Calculations on TiMo3 (R-3m) (+3% biaxial strain in the (11-20) plane, other dimensions held) with r²SCAN yield a density of states within about 0.2 eV of the Fermi level of 0.824 states/eV per atom, a mean Fermi velocity of 5.117 10⁵ m/s, an energy relative to the unstrained cell of 40.07 meV/atom and a mean in-plane stress, positive in tension of 13.21 GPa. With MACE-MPA-0 (machine-learned potential), we obtain for γ-TaNO (+1.6% biaxial strain in the (100) plane) a volume of 14.1 Å³ per atom. Experimentally, unstrained TaNO (C2/m) has a volume of 13.51 Å³/atom (diffraction).